Computed values

1. A15 Mo3Al (space group Pm-3n, No. 223), (111) in-plane biaxial strain of +0.75%: MGGAC computed E_gap 0.0 eV; vs experimental value: unstrained Mo3Al (Pm-3n): band gap = 0 eV (a metal, no gap)
2. RuCoNiSi6 (space group Imm2, No. 44): PBEsol computed E_gap 0.0 eV
3. Si5Ge4Sn (space group Imm2), +2.4% uniaxial strain along [001]: HSEsol computed E_gap 0.6 eV
4. C6H16O14 (space group P-1, No. 2): optB86b-vdW computed E_gap 5.0 eV
5. Lu2Cu2SrPbS6 (space group Amm2, No. 38), ε = +1.5% along [100], all other strain components zero: PBEsol computed E_gap 1.4 eV
6. In2Ga3As4Sb (space group R3m), on the lattice of In2Ga3P4Sb: SCAN computed E_gap 0.0 eV
7. BaPbTi2O6 (space group Amm2, No. 38), at 20 GPa: HSE06 computed E_gap 3.0 eV
8. Mg2ZrTaN4 (space group Cmmm): HSE06 computed E_gap 0.0 eV
9. Hg3BeTe4 (space group R3m, No. 160): Hartree-Fock computed E_gap 6.0 eV
10. CdSiAs2 (space group Ama2): HSE06 computed E_gap 0.0 eV; vs experimental value: CdSiAs2 (I-42d): band gap = 1.6 eV
11. Ga5Al3TeSe7 (space group P3m1, No. 156), (0001) in-plane biaxial strain of -1.5%: rev-vdW-DF2 computed E_gap 0.3 eV
12. Pb3Cd2S5 (space group I4/mmm), -1.5% biaxial strain in the (100) plane: HISS+SOC computed E_gap 0.6 eV